Computed values

compound & symmetry & case & method & remark & result & experiment \\
\hline
tetragonal GeS$_{2}$ & I$\bar{4}$2d, No. 122 & keeping the GeSe$_{2}$ lattice & LDA & doubtful: it relaxed to a cell whose proportions differ from the given one's by over 8% & hole mass (harmonic mean over directions) 1.703 m_e & - \\
rutile GeO2 & P42/mnm & - & PBEsol on HSE06 bands + SOC & - & electron mobility at 300 K (mean over directions) 389.1 cm²/(V s); electron mobility at 300 K (in the basal plane) 340.8 cm²/(V s); electron mobility at 300 K (along c) 485.9 cm²/(V s); electron mobility at 300 K (in the strained plane, on average) 340.8 cm²/(V s); electron mobility at 300 K (normal to the strained plane) 485.9 cm²/(V s) & - \\
hexagonal NaNbS$_{2}$ & P6$_{3}$/mmc, No. 194 & uniaxially strained by -1.5% along [0001], zero transverse strain & PBE0@PBE & - & calculated band gap 1.7 eV & - \\
zincblende CdSe & - & - & PET-OMAD-S (machine-learned potential) & - & shear modulus (Hill average) 14.75 GPa; Young's modulus (Hill average) 40.38 GPa; elastic constant C11 62.38 GPa; elastic constant C12 45.65 GPa; elastic constant C44 21.56 GPa; highest zone-centre vibration of the computed cell 181.7 cm⁻¹ & CdSe (F-43m): Young's modulus 53 GPa (film, on GaSb (211)B substrate, nanoindentation); CdSe (P63mc): shear modulus 15.3 GPa \\
L12 Co$_{3}$Ta & - & under uniaxial strain of +1% in the [001] direction & PBEsol & - & volume 12 Å³/atom & unstrained Co3Ta (Pm-3m): volume 12.36 Å³/atom (diffraction) \\
trigonal B$_{2}$NP & P3m1, No. 156 & (0001) biaxial strain, ε = +0.75% & PBEsol & - & energy relative to the unstrained cell 1.557 meV/atom; mean in-plane stress, positive in tension 4.006 GPa & - \\
zincblende SZn & F$\bar{4}$3m, No. 216 & (001) biaxial strain, ε = +1.5% & PBEsol & - & density 4.179 g/cm³; mean distance to the nearest neighbour 2.326 Å; shortest distance from S to its first shell of neighbours 2.326 Å; longest distance from S to its first shell of neighbours 2.326 Å & unstrained SZn (sphalerite, F-43m): density 4 g/cm³ (298 K) \\
cubic Hf$_{3}$N$_{4}$Si & Pm$\bar{3}$m, No. 221 & - & PBEsol & - & Poisson's ratio (Hill average) 0.288; longitudinal speed of sound in a polycrystal 5.947 km/s; transverse speed of sound in a polycrystal 3.244 km/s; elastic Debye temperature 480.1 K & - \\
cubic AsIrSe & P2$_{1}$3, No. 198 & - & PBEsol & - & volume 17 Å³/atom & - \\
rocksalt OZn & - & P = 6 GPa & PBEsol & without LO-TO splitting & highest zone-center phonon 267 cm-1 & OZn (P63mc) at ambient pressure: highest zone-centre phonon 551.7 cm⁻¹ (single crystal, 10 K, inelastic neutron scattering) \\
hexagonal CaCu$_{5}$ & P6/mmm, No. 191 & - & LDA & without LO-TO splitting & highest zone-center phonon 282 cm-1 & - \\
calcite-type CCdO$_{3}$ & - & - & r²SCAN & - & hole mass (harmonic mean over directions) 1.632 m_e & - \\
tetragonal AgAlCuTi & P4mm, No. 99 & - & LDA & - & density of states within about 0.2 eV of the Fermi level 0.719 states/eV per atom; mean Fermi velocity 3.733 10⁵ m/s & - \\
tetragonal ordered Hf$_{0.5}$Zr$_{0.25}$Ti$_{0.25}$N & I4/mmm, No. 139 & - & PBEsol & - & elastic constant C33 610.5 GPa; elastic constant C44 131.0 GPa; Poisson's ratio (Hill average) 0.248; longitudinal speed of sound in a polycrystal 6.990 km/s; transverse speed of sound in a polycrystal 4.045 km/s; elastic Debye temperature 600.2 K & - \\
orthorhombic S$_{2}$Si & Ibam, No. 72 & under uniaxial strain of +3.6% in the [100] direction & PBE+D3(BJ) & - & bulk modulus 17 GPa & - \\
θ-NTa & P$\bar{6}$m2, No. 187 & - & PBEsol & - & density of states within about 0.2 eV of the Fermi level 0.036 states/eV per atom & - \\